Simulation summary

DFT (r2SCAN) gives a neutral Cs interstitial in monoclinic CsC2O2 [C2/m] (calculated in a cell of 40 atoms) a calculated widest gap near the Fermi level of 2.155 eV and a calculated gap between filled and empty levels of 0.276 eV.
hybrid DFT (HSE06) gives a neutral In-on-Ga antisite (site 1 of 3) in monoclinic InGa5P6 [P2] (calculated in a cell of 24 atoms) a calculated widest gap near the Fermi level of 2.221 eV and a calculated gap between filled and empty levels of 2.221 eV.
hybrid DFT (HSE06) predicts that monoclinic Na2AcSbTe4 [P2/m] has a calculated widest gap near the Fermi level of 1.267 eV and a calculated gap between filled and empty levels of 1.267 eV.
hybrid DFT (HSE06) predicts that a neutral Cl vacancy in Rb2CaCl2I2 [I4/mmm] (35-atom cell) has a calculated widest gap near the Fermi level of 3.224 eV, a calculated gap between filled and empty levels of 1.268 eV, a net spin moment of the cell of 1 μB and a largest spin moment on one atom of 0.039 μB.
hybrid DFT (HSE06) predicts that Ge substituting for P (site 3 of 3) in InAl3P3As [Pmm2] (1 in 12) has a calculated widest gap near the Fermi level of 1.560 eV and a calculated gap between filled and empty levels of 0.000 eV.
HISS gives Ni substituting for Sn in Cd2SnO4 [Pbam] (1 in 4) a calculated widest gap near the Fermi level of 2.960 eV and a calculated gap between filled and empty levels of 2.960 eV.
WC gives a neutral Se-on-Bi antisite in monoclinic Bi2InSe4I [C2/m] (calculated in a cell of 24 atoms) a calculated widest gap near the Fermi level of 0.519 eV and a calculated gap between filled and empty levels of 0.000 eV.
DFT-PBEsol gives a Zr-for-vanadium substitution in trigonal BaMgAg2V2O8 [P-3] (16.7% Zr-doped) a calculated widest gap near the Fermi level of 2.478 eV and a calculated gap between filled and empty levels of 0.000 eV.
hybrid DFT (HSE06) gives tetragonal CuIn3As2Se2 [P-4m2] a calculated widest gap near the Fermi level of 0.432 eV and a calculated gap between filled and empty levels of 0.432 eV.
HSEsol predicts that a S-for-O substitution in monoclinic K2H2MnOF5 [P21/m] (1/4 substitution) (remark: not the ground state) has a calculated widest gap near the Fermi level of 3.181 eV, a calculated gap between filled and empty levels of 3.181 eV, a net spin moment of the cell of 16 μB and a largest spin moment on one atom of 3.443 μB.
r²SCAN+D4 predicts that an O-for-S substitution in chalcopyrite CuBS2 (1/16 substitution) has a calculated widest gap near the Fermi level of 1.964 eV and a calculated gap between filled and empty levels of 1.964 eV. As measured, CuBS2 (I-42d) has an optical gap of 3.61 eV (at an unstated temperature, by diffuse reflectance, on a powder).
hybrid DFT (HSE06) gives a Ti-for-Zr substitution in trigonal SrZrTeO6 [P312] (1/6 substitution) a calculated widest gap near the Fermi level of 4.416 eV and a calculated gap between filled and empty levels of 4.416 eV.
DFT (r2SCAN) gives an In-for-Co substitution in rhombohedral Sr3CoPtO6 [R-3c] (1/4 substitution) (remark: doubtful: the run may have ended in a false, metastable or unconverged electronic or spin state) a calculated widest gap near the Fermi level of 1.062 eV and a calculated gap between filled and empty levels of 0.000 eV.
hybrid DFT (HSE06) predicts that a Ge-for-O substitution (next to 3 Al) in orthorhombic MgAl2O4 [Cmcm] (1/24 substitution) has a calculated widest gap near the Fermi level of 3.150 eV and a calculated gap between filled and empty levels of 1.726 eV.
vdW-DF2 gives a Hf-for-In substitution in tetragonal AgInTe2 [I-42d] (1/8 substitution) (remark: doubtful: the moment doesn't fit the electron count, so bands are partly filled on this k-mesh) a calculated widest gap near the Fermi level of 0.274 eV and a calculated gap between filled and empty levels of 0.000 eV. Experimentally, undoped AgInTe2 (I-42d) has a band gap of 0.96 eV.
DD-r²SCANH predicts that Au substituting for Si in HfSiO4 [I41/amd] (1 in 6) has a calculated widest gap near the Fermi level of 2.628 eV, a calculated gap between filled and empty levels of 2.460 eV, a net spin moment of the cell of 1 μB and a largest spin moment on one atom of 0.316 μB. Experiment gives undoped HfSiO4 (amorphous) a band gap of 6.0 eV.
hybrid DFT (HSE06) gives a neutral Sn-on-Ge antisite in SnGe4SiN8 [F-43m] (28-atom cell) a calculated widest gap near the Fermi level of 3.053 eV and a calculated gap between filled and empty levels of 3.053 eV.
hybrid DFT (HSE06) predicts that monoclinic Sb6S2Te7 [C2/m] has a calculated widest gap near the Fermi level of 0.585 eV and a calculated gap between filled and empty levels of 0.585 eV.
hybrid DFT (HSE06) predicts that tetragonal Li2BaNb2O7 [I4/mmm] has a calculated widest gap near the Fermi level of 2.981 eV and a calculated gap between filled and empty levels of 2.981 eV.
hybrid DFT (HSE06) gives Cd substituting for Ga (next to 1 As and 3 P) in Ga3P2As [P63mc] (1 in 24) a calculated widest gap near the Fermi level of 1.611 eV and a calculated gap between filled and empty levels of 0.000 eV.
RS-DDH gives thortveitite (Sc2Si2O7) [C2/m] a calculated widest gap near the Fermi level of 7.394 eV and a calculated gap between filled and empty levels of 7.394 eV.
HSE12s predicts that a Ga-for-Sn substitution in orthorhombic Cd3ZnSn2O8 [Imm2] (1/4 substitution) has a calculated widest gap near the Fermi level of 1.765 eV, a calculated gap between filled and empty levels of 0.000 eV, a net spin moment of the cell of 1 μB and a largest spin moment on one atom of 0.231 μB.
hybrid DFT (HSE06) predicts that orthorhombic K2As3 [Fmmm] has a calculated widest gap near the Fermi level of 0.913 eV and a calculated gap between filled and empty levels of 0.913 eV.
AM05 gives a neutral In vacancy (site 2 of 6) in In6Al2P5As3 [P1] (32-atom cell) (remark: doubtful: the moment doesn't fit the electron count, so bands are partly filled on this k-mesh) a calculated widest gap near the Fermi level of 0.349 eV and a calculated gap between filled and empty levels of 0.000 eV.
TASK predicts that a Ti-for-Al substitution (site 2 of 2) in rhombohedral GaAl6P7 [R3] (1/12 substitution) has a calculated widest gap near the Fermi level of 1.267 eV and a calculated gap between filled and empty levels of 0.638 eV.
hybrid DFT (HSE06) gives monoclinic RuOsTe4 [P2/m] a calculated widest gap near the Fermi level of 1.174 eV and a calculated gap between filled and empty levels of 1.174 eV.
hybrid DFT (HSE06) gives rhombohedral NaZnSeH [R-3m] a calculated widest gap near the Fermi level of 3.238 eV and a calculated gap between filled and empty levels of 3.238 eV.
DSH gives a neutral vacancy on the Ta sublattice in tetragonal SrTa2O6 [P4/mmm] (calculated in a cell of 36 atoms) (remark: doubtful) a calculated widest gap near the Fermi level of 4.074 eV. When undoped SrTa2O6 (orthorhombic, Pnma) is measured, the band gap is 4.4 eV.
hybrid DFT (HSE06) gives Zn2HfO4 [Pbam] a calculated widest gap near the Fermi level of 4.435 eV and a calculated gap between filled and empty levels of 4.435 eV.
PBEsol0 predicts that a neutral Al-on-Ga antisite in tetragonal In3Ga2Al2As7 [I-4m2] (calculated in a cell of 28 atoms) has a calculated widest gap near the Fermi level of 1.777 eV and a calculated gap between filled and empty levels of 1.777 eV.
DSH gives monoclinic In3Ga3Al2P8 [Pm] a calculated widest gap near the Fermi level of 2.062 eV and a calculated gap between filled and empty levels of 2.062 eV.
SCAN+rVV10 gives Te substituting for Sb in In4AlP3Sb2 [I-4m2] (1 in 6) a calculated widest gap near the Fermi level of 0.391 eV and a calculated gap between filled and empty levels of 0.000 eV.